DFT results

PET-OMAD-S (machine-learned potential) run on Ag [R-3m], +1.5% uniaxial strain along [1-100] finished: energy relative to the unstrained cell = 1.252 meV/atom, uniaxial stress, positive in tension = 1.497 GPa
DFT (LDA) run on Co4NiSi10 [C2/m], +1.6% uniaxial strain along [001] finished: density of states within about 0.4 eV of the Fermi level = 0.292 states/eV per atom
DFT (LDA) run on Ti2AlCu [P4/mmm], on the lattice of Ti2CoCu finished: density of states within about 0.2 eV of the Fermi level = 0.919 states/eV per atom, mean Fermi velocity = 2.039 10⁵ m/s
DFT (LDA) run on Sb2Te3, free-standing 2D crystal, biaxially strained in plane by +0.5% finished: mean distance to the nearest neighbour = 3.002 Å, height between the outermost atoms = 7.284 Å, shortest distance from Te to its first shell of neighbours = 2.971 Å, longest distance from Te to its first shell of neighbours = 3.126 Å
DFT-PBE run on γ-TiAl, pressurized to 1.5 GPa finished: resistivity times mean free path, ρλ (in the basal plane) = 8.252 10⁻¹⁶ Ω m², resistivity times mean free path, ρλ (along c) = 10.31 10⁻¹⁶ Ω m²
DFT-PBE run on ordered Ta0.5Nb0.5N [Pmm2], biaxially strained by +2.4% in the (100) plane finished: density of states within about 0.4 eV of the Fermi level = 0.103 states/eV per atom, energy relative to the unstrained cell = 27.71 meV/atom, mean in-plane stress, positive in tension = 16.38 GPa
DFT-PBE run on chromium molybdenum oxide (CrMoO6) [Pmm2], in the WMoO6 lattice (remark: doubtful) finished: mean distance to the nearest neighbour = 1.768 Å, mean distance from the Cr site to its 5 nearest neighbours = 1.826 Å
PBEsol+U run on layered LiCoO2 [R-3m], +3% biaxial strain in the (0001) plane, other dimensions held finished: calculated smallest direct gap = 2.436 eV
DFT-PBEsol run on Co-Cu-Ga compound Co3Cu4Ga [P3m1] finished: density = 9.087 g/cm³, mean distance to the nearest neighbour = 2.482 Å, lattice constant a = 2.530 Å, lattice constant c = 16.50 Å, mean distance from the Ga site to its 12 nearest neighbours = 2.576 Å
DFT-PBEsol run on PdCoGeSi [Pm] finished: mean distance from the Co site to its 10 nearest neighbours = 2.533 Å
MACE-MPA-0 (machine-learned potential) run on fluorite-type SiO2 finished: energy relative to the Pna21 structure = 1160 meV/atom
MACE-MPA-0 (machine-learned potential) run on hafnium niobium carbide (Hf3Nb3C4) [P3m1], pressurized to 12 GPa finished: volume = 14 Å³ per atom
rev-vdW-DF2 run on SiC [Pmm2] finished: formation energy = 0.8 eV per atom; vs measured: SiC (β, cubic, F-43m): formation enthalpy = -65.3 kJ/mol, or -0.338 eV/atom (298 K)
DFT-PBE run on HgMnTe2 [R3m] (remark: not the ground state) finished: largest spin moment on one atom = 4.282 μB
PBE+D3(BJ) run on indium gallium nitride (InGa5N6) [Cm], +2% uniaxial strain parallel to [100] finished: hole mass (harmonic mean over directions) = 0.374 m_e
DFT-PBE run on ordered Si0.75Sn0.25 [P-4m2], biaxially strained by -0.8% in the (001) plane finished: volume = 24 Å³ per atom
SevenNet-l3i5 (machine-learned potential) run on Rb2WHgF6 [Fm-3m] (remark: without LO-TO splitting) finished: highest zone-center phonon = 582 cm⁻¹
PET-OMat-S (machine-learned potential) run on PtPdNi2Si4 [Pm] finished: volume = 14 Å³ per atom
PET-OMat-S (machine-learned potential) run on calcium titanium molybdenum oxide (Ca2TiMoO6) [P4/mmm] finished: lowest optical phonon at the zone centre (negative if imaginary) = -107.6 cm⁻¹
DFT (r2SCAN) run on W-V compound WV2 [Fd-3m], in the TaV2 lattice finished: density of states within about 0.2 eV of the Fermi level = 0.522 states/eV per atom, shear modulus (Hill average) = 87.77 GPa, Young's modulus (Hill average) = 228.8 GPa, elastic constant C11 = 318.7 GPa, elastic constant C12 = 132.1 GPa, elastic constant C44 = 84.25 GPa
MACE-MPA-0 (machine-learned potential) run on scandium titanium iron oxide (ScTi2FeO6) [R3] finished: bulk modulus = 162 GPa
DFT-PBEsol run on yttrium gallium nitride (YGaN2) [P3m1] finished: calculated band gap = 0.8 eV
PET-OMat-S (machine-learned potential) run on platinum palladium nickel silicide (Pt2PdNiSi4) [Pm], -1% uniaxial strain parallel to [001] finished: volume = 14 Å³ per atom
MACE-MPA-0 (machine-learned potential) run on Cu [Fm-3m] finished: bulk modulus = 131 GPa; vs measured: bulk modulus = 131 GPa (approximate)
DFT-PBEsol run on β-GaAlO3, shear strain of +3.6% between the [010] and [001] directions finished: calculated band gap = 3.3 eV; vs measured: GaAlO3 (alloy, R-3c): band gap = 6.45 eV (film, XPS energy-loss onset)
DFT-PBE run on Zn-Sn compound Zn3Sn [I4/mmm] finished: density of states within about 0.2 eV of the Fermi level = 0.393 states/eV per atom, mean Fermi velocity = 12.87 10⁵ m/s
PBE+D3(BJ) run on W2MoS5Se [Cm] finished: volume = 18 Å³ per atom
DFT-PBEsol run on titanium silicide (TiSi2) [I4/mmm], in the TiAl2 lattice finished: calculated band gap = 0.0 eV; vs measured: unstrained TiSi2 (face-centred orthorhombic, Fddd): band gap = 0 eV (a metal, no gap)
BLYP run on LaTaO4 [P-4m2] finished: calculated smallest direct gap = 2.522 eV
DFT-PBEsol run on ordered Sn0.5GeSi1.5N4 [Pm], -1% uniaxial strain parallel to [100] finished: volume = 12 Å³ per atom
EAM (force field) run on Fe-Co compound FeCo5 [P2/m], shear strain of +1.2% between the [010] and [001] directions finished: energy relative to the unstrained cell = 0.124 meV/atom, shear stress = 0.543 GPa
DFT-PBEsol run on CoTi2 [Fm-3m] finished: volume = 16 Å³ per atom; vs measured: CoTi2 (Fd-3m): volume = 12.70 Å³/atom (diffraction)